Computed values

Formula	Symmetry	Case	experimental value	Method	Remark	Result
GaAlP2	R-3m, no. 166	Cd on the Ga site (CdGa), 1 of 8 replaced	-	DFT-r2SCAN	-	cell parameter a 3.858 Å; c lattice constant 39.17 Å; average bond length at the dopant site (4 nearest neighbors) 2.513 Å; relative variation of the volume per atom 1.291 %
NbCo2Te3	P2_1/m, no. 11	free-standing 2D crystal, 1 ML	-	DFT (LDA)	doubtful: differences from other cells or methods may come from unequal k-meshes, smearings or other settings	spin polarisation in the vicinity of the Fermi level -45.15 %
Sb6Te3Se	Pm, no. 6	-	-	SG4	-	near-Fermi-level density of states (DOS, window half-width ≈ 0.4 eV) 0.491 states/eV per atom
Ge3Te4	R-3m, no. 166	Pb on the Ge site (PbGe) (site 1 of 2), 1 of 12 replaced	-	r2SCAN+rVV10	doubtful: the k-mesh, or the interpolation on it, may be too coarse	cell parameter a 4.115 Å; c lattice constant 39.49 Å; relative variation of the volume per atom 2.139 %
HfNb2Ga2	P4/mbm, no. 127	-	-	PET-OMAD-S (machine-learned potential)	without LO-TO splitting	maximum zone-center phonon frequency (no LO-TO splitting) 287 cm^-1
zinc tantalate	Imm2, no. 44	(100) surface, 5.6 Å thin film	bulk ZnTa2O6 (Pbcn): band gap = 4.36 eV	HISS	-	calculated minimum direct band gap 6.160 eV
Y2Hf2N3	C2/m, no. 12	neutral N vacancy (VN) (next to 3 Hf and 3 Y), supercell size: 35 atoms, reference: pure elements	-	DFT-r2SCAN	doubtful	ΔEf 4.56 eV
Sr6ZnBi2	P-62m, no. 189	-	-	MACE-MPA-0 (machine-learned potential)	-	bulk elastic modulus 21 GPa
LaMnF5	C2/c	-	-	DFT (LDA)	not the ground state	maximum local spin moment 4.862 μB
zirconium titanate	Pmma, no. 51	-	ZrTiO4 (alloy, Pbcn): band gap = 3.65 eV (diffuse reflectance at room temperature)	DD-RSH-CAM	-	calculated bandgap energy 4.44 eV
Cu2ZnSnO4	C2/m, no. 12	-	-	DFT-r2SCAN	-	calculated widest DOS gap near the Fermi level EF 0.736 eV; calculated energy of the lowest unoccupied state relative to the highest occupied state 0.736 eV
cementite (Fe3C)	Pnma	-	volume = 9.68 Å³/atom (220 K, diffraction)	DFT-HSE06	-	V/N 10.2 Å^3/atom